Simulation summary

Compound, Symmetry, System, Functional, Remark, Result, experimental value
Ta3W2Ti, #35, -, DFT-HSE06, -, calculated energy gap 0.00 eV, -
In2TlAl2Sb5, Imm2, at 1.5 GPa, PET-OMat-S (machine-learned potential), without LO-TO splitting, ω_max(Γ) 306 cm-1, -
Ag2Ga2SeSTe2, #5, -, evGW0@r2SCAN, -, calculated energy gap 1.45 eV, -
VSi, #62, at the lattice parameters of TiSi, DFT-PBEsol, -, lowest q = 0 optical phonon frequency ν_opt (minus sign if imaginary) 129.6 cm-1, -
Cs3RbAu2P2, #6, -, DFT-HSE06, -, calculated energy gap 1.34 eV, -
Ta4CuAl3, P3m1, -, r2SCAN+SOC, -, N(E) within ~0.2 eV of EF 0.702 states/eV per atom, -
NiIn2SnBi, P3m1, -, DFT-r2SCAN, -, formation energy 0.04 eV per atom, -
MgZnO2, #166, uniaxial [0001] strain of +1.6%, DFT-HSE06, -, calculated minimum direct band gap 3.953 eV, "MgZnO2 (alloy, P63mc): band gap = 4.5 eV (film)"
Sr2AgCd, #38, -, DFT-PBEsol, -, aggregate shear-wave velocity VS 1.562 km s⁻¹; elastic Debye temperature θD 163.5 K, -
LiGeP, #160, -, DFT-HSE06, -, formation energy -0.21 eV per atom, -
MgCuAs, P63/mmc, -, DFT-PBEsol, -, N(E) within ~0.2 eV of EF 0.090 states/eV per atom; G_VRH 22.61 GPa; Hill-averaged Young's modulus 61.87 GPa; elastic tensor component C11 166.4 GPa; elastic tensor component C12 105.5 GPa; elastic tensor component C13 36.77 GPa, -
SrCu2Al, #166, -, DFT-PBEsol, without LO-TO splitting, ω_max(Γ) 330 cm-1, -
Al2Ga2Sb3As, #156, -, DFT-r2SCAN, -, volume per atom 27.4 Å3/atom, -
CaGa2SiP3N, #8, -, r2SCAN+D4, doubtful: it includes the strain energy of another functional's geometry, alloy formation enthalpy from the I-42m parent compounds CaGa2SiN4 and CaGa2SiP4 25.68 meV/atom, -
LiSr2AgP2, P-6m2, -, HSEsol, -, calculated energy gap 1.25 eV, -
SOI2, #11, -, SevenNet-l3i5+D3(BJ) (machine-learned potential), -, lowest q = 0 optical phonon frequency ν_opt (minus sign if imaginary) 16.06 cm-1, -
WTaAl10, P312, -, PET-OMat-S (machine-learned potential), -, lowest q = 0 optical phonon frequency ν_opt (minus sign if imaginary) 118.1 cm-1, -
Na2CdSiSeTe3, Cm, -, r2SCAN+rVV10+SOC, -, conduction-band effective mass 0.19 mₑ, -
Ga2AlB2As5, #8, -, DFT-PBEsol, -, formation energy -0.09 eV per atom, -
Tl2Pb2S3, C2/m, -, DFT (LDA), -, volume per atom 26.0 Å3/atom, -
Ca2RhNiZn, Imm2, at 3 GPa, DFT-r2SCAN, -, lattice parameter a 4.078 angstrom; b-axis lattice constant 8.542 angstrom; c-axis lattice parameter 5.374 angstrom; crystallographic density Dx 5.449 g/cc; mean nearest-neighbor separation 2.641 angstrom; minimum distance from Ca to its nearest neighbors 2.895 angstrom, -
ZrIrNiSi2, #119, -, DFT-r2SCAN, -, crystallographic density Dx 9.120 g/cc; mean nearest-neighbor separation 2.442 angstrom; lattice parameter a 3.788 angstrom; c-axis lattice parameter 10.11 angstrom; average Ir-site bond length (4 nearest neighbors) 2.340 angstrom, -
Ca2AuO2Br, #166, "(0001) biaxial strain, ε = -3%", vdW-DF3-opt2, -, volume per atom 18.8 Å3/atom, -
Mo3Co3Al2, R32, at 8 GPa, EAM (force field), -, volume per atom 14.0 Å3/atom, -